{"formula": "Al2SeS", "sg": "R3m, #160", "case": "free-standing 2D crystal, N = 2 layers", "xc": "PBE+D3(BJ)", "remark": "doubtful", "IP [eV]": 5.74}
{"formula": "RuNiAl4", "sg": "R-3m, #166", "case": "Cu_Ru, on 1 of 4 sublattice sites", "xc": "DFT-PBEsol", "energy of substitution [eV]": 0.16}
{"formula": "Sc5GaN6", "sg": "C2/m, #12", "xc": "PET-MAD-S 1.6+D3(BJ) (machine-learned potential)", "lowest q = 0 optical phonon frequency ν_opt (minus sign if imaginary) [cm⁻¹]": 107.8}
{"formula": "Al3Ag", "sg": "Pm-3m, #221", "xc": "PET-MAD-S 1.6 (machine-learned potential)", "V/N [A^3/atom]": 16.1}
{"formula": "dhcp Cu", "xc": "DFT-PBEsol", "V/N [A^3/atom]": 11.4, "experimental value": "Cu (Fm-3m): volume 11.83 Å³/atom (diffraction)"}
{"formula": "hexagonal WO3", "sg": "P6/mmm", "case": "(11-20) surface, 8.6 Å film", "xc": "HSEsol", "computed bandgap energy [eV]": 1.67, "experimental value": "WO3 (hexagonal, P6/mmm): band gap 2.74 eV (nanostructure, UV-vis diffuse reflectance)"}
{"formula": "alpha-CdSO4 (100)", "case": "film 13.2 angstroms in thickness", "xc": "r2SCAN+D3(BJ)", "IP [eV]": 8.01}
{"formula": "YScInN3", "sg": "Imm2, #44", "case": "Ba_Y, on 1 of 5 sublattice sites", "xc": "DFT-PBEsol", "net spin magnetic moment per cell [μB]": 0.919, "largest atomic spin magnetic moment [μB]": 0.118}